When MoS3 (P4/ncc) is calculated with rVV10, the volume is 24.5 Å³ per atom.

When cubic TiAuIn (F-43m, cubic) (+2% biaxial strain parallel to (001)) is calculated with PET-OMAD-S+D3(BJ) (machine-learned potential), the volume is 20.0 Å³ per atom.

When monoclinic MgHgSe2 (C2/m, monoclinic) is calculated with PBEsol, the volume is 24.1 Å³ per atom.

We ran r2SCAN+D4 on hexagonal Sr2Ag2PAs (P-6m2, hexagonal) and found that its volume is 23.8 Å³ per atom.

When InAl4Sb3As2 (I-4m2) is calculated with r2SCAN+D3(BJ), the volume is 27.5 Å³ per atom.

When Y6Co4NiPd (I4/mmm) (-2.4% uniaxial strain along [100]) is calculated with HISS, the volume is 20.7 Å³ per atom.

When GaAlN2 (R-3m) is calculated with PET-OMat-S (machine-learned potential), the volume is 9.1 Å³ per atom.

We ran r2SCAN+D3(BJ) on tetragonal MgAg3 (I4/mmm, tetragonal) and found that its volume is 17.0 Å³ per atom. In experiments on MgAg3 (Pm-3m), the volume is 17.34 Å³/atom (diffraction).

When CdI2-type SiS2 (P-3m1) (-1% uniaxial strain along [11-20]) is calculated with r2SCAN+D3(BJ), the volume is 18.0 Å³ per atom. Measurements on unstrained SiS2 (I-42d) find a volume of 21.34 Å³/atom (diffraction).

We ran GFN1-xTB (tight binding) on Pd (Fm-3m) (+0.8% biaxial strain in the (110) plane) and found that its volume is 15.9 Å³ per atom. Experimentally, unstrained Pd (Fm-3m) has a volume of 14.75 Å³/atom (diffraction).

When AgCuGa2Se4 (I-4) (at 6 GPa) is calculated with PBEsol, the volume is 21.2 Å³ per atom.

We ran Stillinger-Weber (force field) on trigonal CdHgZn4Se6 (P3m1, trigonal) and found that its volume is 24.4 Å³ per atom.

When fluorite CaF2 (-1.5% uniaxial strain parallel to [110]) is calculated with WC, the volume is 13.2 Å³ per atom. Experiment gives unstrained CaF2 (Fm-3m) a volume of 13.59 Å³/atom (298 K, diffraction).

When triclinic ZnCdAl2I8 (P1, triclinic) is calculated with r2SCAN+D3(BJ)-ATM, the volume is 39.5 Å³ per atom.

When monoclinic NbCdI4 (C2/m, monoclinic) is calculated with r2SCAN+D3(BJ) (remark: doubtful: the cells may be in different spin or electronic states, so their differences needn't come from the stated change), the volume is 33.7 Å³ per atom.

When rhombohedral GdGaO3 (R-3c, rhombohedral) is calculated with PBEsol, the volume is 11.1 Å³ per atom.